{"compound": "fcc cobalt monohydride", "method": "DFT (PBEsol)", "remark": "without LO-TO splitting", "highest optical phonon frequency at Γ [cm⁻¹]": 745}
{"compound": "hexagonal MoSeTe", "space_group": "P63mc, No. 186", "system": "under biaxial strain of +0.5% in the (0001) plane", "method": "PBE+D3(BJ)", "remark": "without LO-TO splitting", "highest optical phonon frequency at Γ [cm⁻¹]": 320}
{"compound": "MoS2 (moly disulfide)", "system": "sheet, uniaxial strain of +3% parallel to the shortest primitive vector, no Poisson relaxation", "method": "PET-OMAD-S (machine-learned potential)", "remark": "without LO-TO splitting", "highest optical phonon frequency at Γ [cm⁻¹]": 454}
{"compound": "YGaN2", "space_group": "R-3m", "method": "DFT (PBEsol)", "remark": "without LO-TO splitting", "highest optical phonon frequency at Γ [cm⁻¹]": 585}
{"compound": "CdHgS2", "space_group": "P3m1", "system": "+1.5% biaxial strain in the (0001) plane", "method": "PET-OMAD-S (machine-learned potential)", "remark": "without LO-TO splitting", "highest optical phonon frequency at Γ [cm⁻¹]": 284}
{"compound": "stage-1 LiC6", "method": "GFN1-xTB (tight binding)", "remark": "without LO-TO splitting", "highest optical phonon frequency at Γ [cm⁻¹]": 1396, "experiment": "highest zone-centre phonon = 1595 cm⁻¹ (Raman)"}
{"compound": "tetragonal YScO3 (yttrium orthoscandate)", "space_group": "I4/mcm, No. 140", "method": "DFT (PBE)", "remark": "without LO-TO splitting", "highest optical phonon frequency at Γ [cm⁻¹]": 792}
{"compound": "tetragonal Co2GeSi2", "space_group": "I4/mmm, No. 139", "method": "MACE-MPA-0 (machine-learned potential)", "remark": "without LO-TO splitting", "highest optical phonon frequency at Γ [cm⁻¹]": 406}